Simulation summary

According to MS0, monoclinic AgAuO<sub>4</sub>Sr<sub>2</sub> (space group C2/m) has a mean atomic volume of 15.9 Å³/atom. According to rev-vdW-DF2, A15 Mo<sub>3</sub>Sn (space group Pm-3n) has a mean atomic volume of 16.5 Å³/atom. At the DFT-r2SCAN level, hexagonal IrKO<sub>2</sub> (space group P6<sub>3</sub>/mmc) (remark: doubtful: two programs disagree under PBEsol) shows a mean atomic volume of 13.0 Å³/atom. At the PET-MAD-S 1.6 (machine-learned potential) level, rhombohedral BiI<sub>6</sub>InRb<sub>2</sub> (space group R-3) (biaxial ε<sub>∥</sub> = -3.6%, (11-20) plane) shows a mean atomic volume of 45.7 Å³/atom. At the r2SCAN+D4 level, hexagonal BaCdOSe (space group P6<sub>3</sub>mc) shows a mean atomic volume of 25.2 Å³/atom. According to DFT-PBEsol, hexagonal MgRhSc (space group P-62m) has a mean atomic volume of 17.9 Å³/atom. At the DFT-PBEsol level, orthorhombic In<sub>3</sub>Ni<sub>2</sub> (space group Immm) shows a mean atomic volume of 17.7 Å³/atom. Experiment gives In3Ni2 (P-3m1) a volume of 17.65 Å³/atom (diffraction). At the PET-OMAD-S (machine-learned potential) level, orthorhombic Cd<sub>2</sub>HgS<sub>3</sub> (space group Cmc2<sub>1</sub>) shows a mean atomic volume of 24.9 Å³/atom.